At the DFT (LDA) level, I2 Nb1 O1 [#5] (ε_[001] = -1%, uniaxial) (remark: doubtful) shows a V/N of 25.7 Å3/atom.

At the DFT (PBE) level, N4 Si2 Ti1 [#122] shows a V/N of 10.7 Å3/atom.

At the optB88-vdW level, TaNbC2 [Pmm2] shows an electronic DOS in a window of about ±0.2 eV centered on the Fermi energy of 0.833 states/eV per atom.

At the PET-MAD-S 1.6 (machine-learned potential) level, Pt1 Se1 Te4 Zn4 [#99] shows a ΔEf of -0.10 eV atom⁻¹.

According to DFT (LDA), Pt [#225] has a V/N of 14.7 Å3/atom. Experiment gives it a volume of 15.08 Å³/atom (diffraction).

At the PBE+D3(BJ) level, 1T-TiSe2 [#164] shows a V/N of 20.5 Å3/atom. Experimentally, it has a volume of 21.80 Å³/atom (diffraction).

According to DFT (LDA), Al2 N1 P1 [#156] (external pressure of 4.5 GPa) has a V/N of 14.2 Å3/atom.

According to RPBE, Mo1 O6 W1 [#12] (remark: doubtful: it includes the strain energy of another functional's geometry) has a ΔE vs. Cmm2 (form 1) of 81.88 meV atom⁻¹.

According to DFT (r2SCAN), In2 N1 Sb1 [#160] (+1.5% [11-20] uniaxial strain, lateral dimensions fixed) has an electronic DOS in a window of about ±0.2 eV centered on the Fermi energy of 0.295 states/eV per atom, a strain energy of 1.133 meV atom⁻¹ and a longitudinal stress in uniaxial tension (+) or compression (−) of 1.075 GPa.

At the DFT (r2SCAN) level, Cd2InAlO5 [P63/mmc] (on the lattice of Zn2InAlO5) shows a calculated band gap of 1.24 eV.

At the SCAN level, C1 Ge2 Si1 [#115] (ε_[100] = +1%, uniaxial) shows an electronic DOS in a window of about ±0.2 eV centered on the Fermi energy of 0.052 states/eV per atom.

At the RPBE level, HfTiIr2Si4 [Pm] (at 6 GPa) shows an electronic DOS in a window of about ±0.2 eV centered on the Fermi energy of 0.529 states/eV per atom.